First-principles data

When SrCoNiP2 (I-4m2) is calculated with HSE, the net magnetic moment μ is 0.37 Bohr magnetons per atom.
We ran r2SCAN+rVV10 on a (100)-oriented surface of CrSnO4 (I-4m2) (7.6 Å film) and found that its net magnetic moment μ is 0.33 Bohr magnetons per atom.
When the (001) surface of RbTiSe2 (C2/c) (11.0 Å film) is calculated with r2SCAN+rVV10, the net magnetic moment μ is 0.25 Bohr magnetons per atom.
When Y4Ni2Si3Ge (Cm) is calculated with GGA-PBEsol (remark: doubtful: the run may have ended in a false, metastable or unconverged electronic or spin state), the net magnetic moment μ is 0.02 Bohr magnetons per atom.
We ran HSE on the (100) surface of CuNiO2 (C2/m) (4.8 Å film) (remark: doubtful) and found that its net magnetic moment μ is 0.25 Bohr magnetons per atom.
We ran GGA-PBEsol on a (110)-oriented surface of RuCo2Al3 (P4/mmm) (4.1 Å film) (remark: doubtful) and found that its net magnetic moment μ is 0.22 Bohr magnetons per atom.
When the (100) surface of Na2SrCoO4 (I-4) (5.7 Å film) is calculated with HISS, the net magnetic moment μ is 0.38 Bohr magnetons per atom.
When C15 EuPt2 is calculated with mBEEF, the net magnetic moment μ is 2.36 Bohr magnetons per atom. In the lab, it shows a net moment of 2.33 μB/atom (by magnetisation measurements, on a single crystal).
When a (11-20)-oriented surface of RuCo2Ni2Al5 (Cm) (8.1 Å film) is calculated with HSE, the net magnetic moment μ is 0.28 Bohr magnetons per atom.
We ran HSE on MgFeIr2 (Fm-3m) and found that its net magnetic moment μ is 1.06 Bohr magnetons per atom.
When a (111)-oriented surface of Y2FeGa6 (Fm-3m) (14.8 Å film) is calculated with HSE, the net magnetic moment μ is 0.26 Bohr magnetons per atom.
When LiTl2TiCl6 (P-3m1) is calculated with HSE, the net magnetic moment μ is 0.10 Bohr magnetons per atom.
When Cr3CoTe8 (C2/m) is calculated with HSE, the net magnetic moment μ is 0.68 Bohr magnetons per atom.
We ran GGA-PBEsol on a (10-10)-oriented surface of K2MnGeF6 (R-3) (3.5 Å film) and found that its net magnetic moment μ is 0.50 Bohr magnetons per atom.
When MnAu2Ag6 (C2/m) is calculated with HLE17, the net magnetic moment μ is 0.50 Bohr magnetons per atom.
When a (11-20)-oriented surface of CoAs2O6 (P-31m) (9.6 Å film) is calculated with HSE (remark: not the ground state), the net magnetic moment μ is 0.33 Bohr magnetons per atom.
We ran r²SCAN on KMnF3 (P21/m) (remark: not the ground state) and found that its net magnetic moment μ is 1.00 Bohr magnetons per atom.
We ran vdW-DF2 on CrPt4 (I4/m) and found that its net magnetic moment μ is 0.55 Bohr magnetons per atom.
We ran HSE on SrEuMg2Bi4 (Cmcm) and found that its net magnetic moment μ is 0.88 Bohr magnetons per atom.
When a (001)-oriented surface of CrSbS3 (Pnma) (6.3 Å film) is calculated with r²SCAN, the net magnetic moment μ is 0.60 Bohr magnetons per atom.
We ran r²SCAN on FeCo3Ni4 (R3m) and found that its net magnetic moment μ is 1.41 Bohr magnetons per atom.
We ran rev-vdW-DF2 on a (110)-oriented surface of TiMnRhGe (F-43m) (12.6 Å film) and found that its net magnetic moment μ is 0.20 Bohr magnetons per atom.
When a (11-20)-oriented surface of RbMnVBr6 (P312) (10.0 Å film) is calculated with vdW-DF-cx, the net magnetic moment μ is 0.78 Bohr magnetons per atom.
When the (10-10) surface of UHg2 (P6/mmm) (8.8 Å film) is calculated with r²SCAN, the net magnetic moment μ is 1.32 Bohr magnetons per atom.